Formula	Symmetry	Case	Functional	Remark	Result	experimental value
LiScPdGe	P4222	-	PET-OMat-S (machine-learned potential)	-	VRH shear modulus G 30.48 GPa; polycrystalline Young's modulus (Hill) 81.35 GPa; highest Γ-point phonon frequency of the simulation cell 407.0 1/cm; configurational energy (F-43m ordering taken as zero) 264.5 meV/atom; isotropic Poisson ratio (VRH) 0.334; longitudinal sound velocity v_l (polycrystalline) 4.610 km s⁻¹	-
K4LiCuAsSb	Cm	-	HSE06	-	a-axis lattice constant 8.106 Å; cell length b 10.33 Å; c 6.076 Å; density ρ 2.765 g/cc; ⟨d_NN⟩ 2.931 Å; cell angle beta (conventional cell) 92.01 °	-
FeIr8	I4/mmm	+2% biaxial strain in the (001) plane	r²SCAN	doubtful	strain energy 19.18 meV/atom	-
CoTeCl	C2/m	-	rev-vdW-DF2	-	calculated E_g 0.4 eV	-
PtNi2Si4	R-3m, #166	-	HSE06	-	mean atomic volume 13 Å^3/atom	-
Fe6BSi2	P-62m	-1.5% biaxial strain in the (0001) plane	r²SCAN	-	magnetic moment per atom 1.5 μ_B/atom	-
Y2Se3	P-3m1, #164	+2.25% [1-100]/[0001] shear strain	LDA	-	directional harmonic mean hole mass ⟨1/m_h*⟩⁻¹ 0.248 m_e; median photon energy of the optical transitions 4.263 eV; strain energy 1.663 meV/atom; σ_shear 0.945 GPa	-
HfTi2N	Cmmm, #65	-	PBEsol	-	formation energy from the elements -1.1 eV/atom	-
Cs6RbKCu4P4	Cm, #8	-	LDA	-	calculated E_g (direct) 0.861 eV	-
NaHg2GaS4	I-42m, #121	-	PBEsol	-	single-crystal elastic constant C13 44.21 GPa; single-crystal elastic constant C33 48.56 GPa; single-crystal elastic constant C44 21.32 GPa; isotropic Poisson ratio (VRH) 0.371; longitudinal sound velocity v_l (polycrystalline) 3.582 km s⁻¹; v_t (polycrystal) 1.623 km s⁻¹	-
BeAg2GeSe4	Aem2, #39	-	PBEsol	-	mean atomic volume 23 Å^3/atom	-
ZrSSe	Pmn21, #31	-	PET-MAD-S 1.6+D3(BJ) (machine-learned potential)	-	VRH shear modulus G 21.98 GPa; polycrystalline Young's modulus (Hill) 54.61 GPa; isotropic Poisson ratio (VRH) 0.242	-
Cd5CuO6	P31m	-	TASK	-	magnetic moment per atom 0.1 μ_B/atom	-
TiNiCo2	P4/mmm, #123	-	r²SCAN	doubtful	calculated E_g 0.0 eV	-
C7H7ClO4	P-1, #2	biaxially strained by +1.5% in the (010) plane	r2SCAN+D3(BJ)	-	mean atomic volume 10 Å^3/atom	unstrained C7H7ClO4 (P-1): volume 10.36 Å³/atom (120 K, diffraction)
RuMn2Al3	P4/mmm, #123	-	PBEsol+SOC	-	electronic density of states near the Fermi level (within about 0.2 eV) 0.749 states/eV per atom; highest spin moment of any atom 2.059 μ_B; largest single-atom μ_orb (magnitude) 0.044 μ_B	-
Cr3Pt4Cu	P4/mmm, #123	-	PBEsol	not the ground state	electronic density of states near the Fermi level (within about 0.2 eV) 0.907 states/eV per atom; spin polarization ratio near the Fermi energy 19.71 %; VRH shear modulus G 146.2 GPa; polycrystalline Young's modulus (Hill) 370.7 GPa; single-crystal elastic constant C11 547.7 GPa; single-crystal elastic constant C12 87.15 GPa	-
MgGa2SnN4	Pmm2, #25	-	r²SCAN	-	mean atomic volume 13 Å^3/atom	-
Cd2BiPO6	Cmc21	-	HSE06	-	calculated E_g (direct) 3.995 eV	-
CaAg2	Imma, #74	ε_biax = +2% in the (001) plane, all other strains zero	PBEsol	-	electronic density of states near the Fermi level (within about 0.2 eV) 0.387 states/eV per atom; strain energy 6.132 meV/atom; average in-plane stress (σ_xx + σ_yy)/2 (tensile > 0) 2.154 GPa	-
Cu5Zn4In	P4/mmm, #123	-	LDA (VWN)	-	electronic density of states near the Fermi level (within about 0.2 eV) 0.229 states/eV per atom	-
InF	-	sheet	HSEsol	-	calculated E_g 2.4 eV	-
Li4FeP2	Immm, #71	-	PBEsol+DMFT	-	largest persistent d-electron local moment in the paramagnet 3.875 μ_B; max. instantaneous d moment 3.927 μ_B	-
Lu3AlO6	Cmc21, #36	biaxially strained by +3.6% in the (100) plane	PET-OMAD-S (machine-learned potential)	-	mean atomic volume 13 Å^3/atom	-